First-principles data

Cu2GeSSe2 (Cmc21) | vdW-DF | computed lowest direct bandgap: 0.193 eV
CaAgGa3 (No. 119) | DFT-r2SCAN | mean density of states in a window of roughly ±0.2 eV centred on E_F: 0.321 states/eV per atom | Voigt–Reuss–Hill shear modulus: 28.84 GPa | Young's modulus (Voigt–Reuss–Hill average): 75.58 GPa | elastic stiffness constant C11: 104.3 GPa | elastic stiffness constant C12: 29.96 GPa | elastic stiffness constant C13: 55.74 GPa
α-cristobalite silica (No. 92) | HSE06+BSE | binding energy E_bind of the lowest momentum-direct exciton: 1.260 eV | refractive index at λ = 589 nm from the Bethe–Salpeter equation: 1.525 [observed: refractive index 1.487 (low-cristobalite, at 589 nm, 298 K, synthetic, mean index, white light, immersion); SiO2 (α-quartz, P3121): exciton binding energy 0.6 eV (single crystal, approximate, absorption edge minus first exciton peak)]
SbSe (No. 164), in the SbTe lattice | r2SCAN+rVV10 | mean density of states in a window of roughly ±0.4 eV centred on E_F: 0.227 states/eV per atom
C4H9N7 (No. 11) | r2SCAN+D3(BJ) (remark: doubtful) | m_e*: 2.99 mₑ
C4OS5 (No. 7), at p = 8 GPa | HSE06+D3 | volume: 14 Å^3/atom [observed: C4OS5 (Pc) at ambient pressure: volume 18.66 Å³/atom (294 K, diffraction)]
Mg3Sc2O6 (No. 160) | GW (G₀W₀@HSE06) | computed band gap: 5.6 eV
Pt2CoAl3 (No. 123) | DFT-r2SCAN | formation energy from the elements: -0.8 eV/atom
In2Ga3P5 (No. 8), +2.4% [010] uniaxial strain | DFT-HSE06 | lattice parameter a: 13.15 Å | unit-cell parameter b: 4.069 Å | unit-cell parameter c: 9.733 Å | density ρ: 4.360 g/cm^3 | mean nearest-neighbour (NN) spacing: 2.406 Å | distance from phosphorus to the closest atom in its first coordination shell: 2.359 Å
PbOsF6 (R-3) | r2SCAN-L | max. atomic spin moment m_s: 1.562 μ_B
Sn5Cd2Se3Te4 (No. 44), in the Sn5Zn2Se3Te4 lattice | DFT-PBEsol | mean nearest-neighbour (NN) spacing: 2.921 Å | average distance from the Cd site to its 6 nearest neighbors: 2.922 Å
D019 WIr3 (No. 194), -0.8% biaxial strain parallel to (11-20) | DFT-r2SCAN | unit-cell parameter c: 4.369 Å | density ρ: 21.96 g/cm^3 | mean nearest-neighbour (NN) spacing: 2.699 Å | distance from tungsten to the closest atom in its first coordination shell: 2.700 Å | distance from tungsten to the furthest atom in its first coordination sphere: 2.775 Å | ε_zz (z normal to the (11-20) plane): 0.564 % [observed: unstrained WIr3 (P63/mmc): a = 5.499, c = 4.394 Å (powder, time-of-flight neutron diffraction)]
Sr2ZrPd3Sb4 (No. 115) | LDA (VWN) | mean density of states in a window of roughly ±0.2 eV centred on E_F: 0.411 states/eV per atom
Ta3N5 (tantalum(V) nitride) (No. 63), -3% [100] uniaxial strain | DFT-r2SCAN | strain energy: 10.37 meV atom⁻¹ | applied uniaxial stress (σ > 0 for tension): -8.336 GPa
CsCuCoS2 (No. 119) | DFT-PBEsol | magnetization M: 0.5 μB per atom
Zr2TiMo9 (No. 71) | DFT-PBEsol | Debye temperature (elastic): 396.5 K
MoNi5 (No. 65) | SOGGA | mean density of states in a window of roughly ±0.2 eV centred on E_F: 0.906 states/eV per atom
Mn2Au4Pd3 (No. 12) | DFT-r2SCAN (remark: not the ground state) | average distance from the Pd site to its 12 nearest neighbors: 2.829 Å
face-centered cubic niobium | DFT-PBEsol (remark: doubtful: the cell is unstable against strain in DFT) | elastic stiffness constant C11: -26.04 GPa | elastic stiffness constant C12: 276.6 GPa | elastic stiffness constant C44: -63.60 GPa
Mn3Co2PtNi2 (No. 42), -1.2% biaxial strain parallel to (001) | HSEsol (remark: doubtful: the run may have ended in a false, metastable or unconverged electronic or spin state) | mean density of states in a window of roughly ±0.4 eV centred on E_F: 0.312 states/eV per atom | max. atomic spin moment m_s: 3.947 μ_B
Rb2SnH5F (I4mm) | AM05 | computed lowest direct bandgap: 2.001 eV
TiBi2AlO6 (R3) | DFT-r2SCAN | incompressibility: 115 GPa
NbIr (No. 62) | DFT-HSE06 | formation energy from the elements: -0.6 eV/atom
ZrSiC2 (P3m1), +1.5% biaxial strain in the (0001) plane | HSE06@PBE | computed band gap: 1.1 eV
Li4Co7O16 (No. 4) | PBEsol+U | magnetization M: 0.4 μB per atom
Ca4AgAu2Bi (No. 166) | DFT-r2SCAN | mean density of states in a window of roughly ±0.2 eV centred on E_F: 0.373 states/eV per atom
Zn4TeSSe2 (P1) | Stillinger-Weber (force field) | speed of sound (shear waves, polycrystal): 2.572 km s⁻¹ | Debye temperature (elastic): 298.8 K
Mn6PdPt3Ni4 (No. 1) | PET-OMat-S (machine-learned potential) (remark: not the ground state) | volume: 14 Å^3/atom
delafossite ScCuO2 (R-3m) | DFT-HSE06 | lattice parameter a: 3.229 Å | unit-cell parameter c: 17.11 Å | density ρ: 4.531 g/cm^3 | mean nearest-neighbour (NN) spacing: 1.908 Å [observed: a = 3.216, c = 17.089 Å (3-layer polytype, diffraction)]
Sn3Pb5O8 (No. 8) | evGW0@r2SCAN | computed band gap: 2.5 eV
CaTiBr5 (No. 15) | DFT-HSE06 | formation energy from the elements: -1.8 eV/atom
Sc6MgZnO2 (No. 225), +1.6% (110) biaxial strain, out-of-plane dimension fixed | DFT-r2SCAN | mean nearest-neighbour (NN) spacing: 2.407 Å | distance from zinc to the closest atom in its first coordination shell: 3.120 Å | distance from zinc to the furthest atom in its first coordination sphere: 3.170 Å